First-principles data

At the GGA-PBEsol level, AgBiSe2 (space group P-421m) shows an elastic modulus C33 of 51.50 GPa, an elastic modulus C44 of 15.26 GPa, a Poisson's ratio (Voigt–Reuss–Hill average) of 0.356, a longitudinal acoustic velocity (polycrystalline average) of 3.115 km/s, a transverse elastic wave velocity in the polycrystal of 1.472 km/s and a θ_D from elastic constants of 166.6 K. When AgBiSe2 (alloy, Fm-3m) is measured, the longitudinal speed of sound is 2.889 km/s (ultrasonic measurement) and the transverse speed of sound is 1.459 km/s (ultrasonic measurement).
According to r²SCAN, Mo2Zr3HfGe4 (space group Amm2) has a volume per atom of 18 Å3/atom.
At the GW (G0W0 from HSE06) level, scheelite strontium tungstate (space group I41/a) (under +4.5% shear between [001] and [100]) shows a calculated minimum vertical band gap of 7.115 eV.
According to HSE, ZnRu3Ta8 (space group P4/mmm) has a bulk modulus K of 237 GPa.
According to revTPSS, Mg2SnZn2Te5 (space group I-4m2) (remark: doubtful: it includes the strain energy of another functional's geometry) has a heat of formation of -0.5 eV/atom.
At the LDA (VWN) level, ZnSc2GdN (space group P4/mmm) shows a magnetic moment of 1.5 μB per atom.
At the PBEsol+DMFT level, CuFe3 (space group P63/mmc) shows a largest persistent d-electron local moment in the paramagnet of 1.509 μB, a maximum instantaneous local moment of a d shell of 2.224 μB and a quasiparticle mass enhancement 1/Z of 3.937.
At the r²SCAN level, SnCoCuAg (space group Pmmm) (under +4.5% shear between [010] and [100]) shows a lowest ω_opt(Γ) (< 0 if imaginary) of 70.91 1/cm.
At the HSEsol level, GaMnSi (space group Pnma) (remark: doubtful) shows an average electron effective mass of 0.81 mₑ.
At the EAM (force field) level, Al12NiCu (space group R-3) (-1% uniaxial strain parallel to [11-20]) shows a strain-induced change in total energy of 0.524 meV atom⁻¹ and a longitudinal stress in uniaxial tension (+) or compression (−) of -1.059 GPa.
At the MACE-MPA-0 (machine-learned potential) level, MnYCu2Se4 (space group I-42m) shows a heat of formation of -0.7 eV/atom.
At the r²SCAN level, Mn3Ta5 (space group P4/mmm) (+2.25% uniaxial strain parallel to [001]) shows a volume per atom of 15 Å3/atom.
At the r²SCAN level, Zn2MgF6 (space group P-31m) shows a volume per atom of 11 Å3/atom.
At the WC level, Ti4Pt2Si3Ge (space group Amm2) shows a density of states N(E) averaged over approximately E_F ± 0.2 eV of 0.630 states/eV per atom.
At the HSE level, Ga2Si2O7 (space group C2/m) shows an average electron effective mass of 0.39 mₑ.
At the MS-PBEl level, ZrMo3S2Te6 (space group P3m1) shows a density of states N(E) averaged over approximately E_F ± 0.4 eV of 0.361 states/eV per atom.
According to HSE, Ba2GeO4 (barium orthogermanate) (space group Ama2) has a calculated VBM–CBM gap of 5.3 eV.
At the PET-OMat-S (machine-learned potential) level, Al4Fe2Mn (space group R-3m) shows a volume per atom of 14 Å3/atom.
At the HSE level, CoRhMnGe (space group F-43m) (+1% uniaxial strain parallel to [111]) shows a magnetic moment of 1.3 μB per atom. In the lab, CoRhMnGe (LiMgPdSn-type (Y-type) cubic Heusler, F-43m) shows a saturation moment per atom of 1.225 μB (5 K, vibrating sample magnetometry up to 50 kOe).
According to r²SCAN, CuRh4Sc5 (space group P4/mmm) (under +4.5% shear between [100] and [001]) has a mean NN distance of 2.745 Å, a min. Sc–1NN distance of 2.738 Å and a maximum distance from Sc to its first-shell neighbors of 2.848 Å.
According to rigid-ion Morse (force field), TiMgGe2O7 (space group C2) has a lowest ω_opt(Γ) (< 0 if imaginary) of -29.33 1/cm.
At the r²SCAN level, Pd3Ni3Co2 (space group P2/m) (-1% uniaxial strain parallel to [010]) shows a density of states N(E) averaged over approximately E_F ± 0.2 eV of 0.961 states/eV per atom, a spin polarization near E_F of -73.25 % and a largest local magnetic moment (spin contribution) of 2.035 μB.
According to LDA, Be2SeS (space group P-4m2) has a calculated minimum vertical band gap of 2.487 eV.
At the LDA level, CrOs3 (space group Pmmn) shows a density of states N(E) averaged over approximately E_F ± 0.2 eV of 0.799 states/eV per atom.